Calculated properties

Calculations on orthorhombic FePtNi (#44) with DFT (PBE) yield a formation energy of -0.17 eV atom⁻¹. With r2SCAN meta-GGA, we obtain for tetragonal Nb2Rh5Cu2Al5 (#99) (remark: doubtful: it includes the strain energy of another functional's geometry) a formation energy of -0.75 eV atom⁻¹. Calculations on monoclinic RuPtRh2Ni2 (#12) with DFT (PBEsol) yield a formation energy of 0.05 eV atom⁻¹. Calculations on 3R-MoSe2 (R3m) with DFT-LDA yield a formation energy of -0.73 eV atom⁻¹. Experimentally, MoSe2 (P63/mmc) has a formation enthalpy of -0.8091 eV/atom (powder, 298.15 K, fluorine-combustion calorimetry). Calculations on ScNbSi2 (Pmn21) with PET-OMAD-S+D3(BJ) (machine-learned potential) yield a formation energy of -0.88 eV atom⁻¹. Calculations on orthorhombic Ti2Co3GeSi3 (#38) with DFT (PBE) yield a formation energy of -0.45 eV atom⁻¹. With PBE+D3(BJ), we obtain for TaSTe (R3m) a formation energy of -0.72 eV atom⁻¹. With DFT (PBEsol), we obtain for hexagonal KBa3 (#194) a formation energy of 0.11 eV atom⁻¹. Calculations on NaLiTaNbO6 (C2) with DFT (PBE) yield a formation energy of -2.60 eV atom⁻¹. With DFT-LDA, we obtain for rhombohedral CaMg2P2O8 (#160) (remark: doubtful: it includes the strain energy of another functional's geometry) a formation energy of -2.93 eV atom⁻¹. Calculations on monoclinic ZrSnS4 (#10) with r2SCAN+D3(BJ) yield a formation energy of -1.16 eV atom⁻¹. With PET-OMat-S (machine-learned potential), we obtain for orthorhombic BaSrFe4P3Br3 (#38) a formation energy of -0.63 eV atom⁻¹. With r2SCAN meta-GGA, we obtain for rhombohedral ordered CoSi0.25Ge0.75 (#146) a formation energy of -0.13 eV atom⁻¹. With r2SCAN meta-GGA, we obtain for monoclinic Sn2Ge2C (#8) a formation energy of 0.51 eV atom⁻¹. With DFT (PBEsol), we obtain for L12 AlCu3 (remark: doubtful: it includes the strain energy of another functional's geometry) a formation energy of -0.18 eV atom⁻¹. Experimentally, AlCu3 (phase not stated) has a formation enthalpy of -16.8 kcal/mol (298 K). Calculations on orthorhombic ordered Hf0.5Ti0.5GeSi (#22) with PW91 (remark: doubtful: it includes the strain energy of another functional's geometry) yield a formation energy of -0.42 eV atom⁻¹.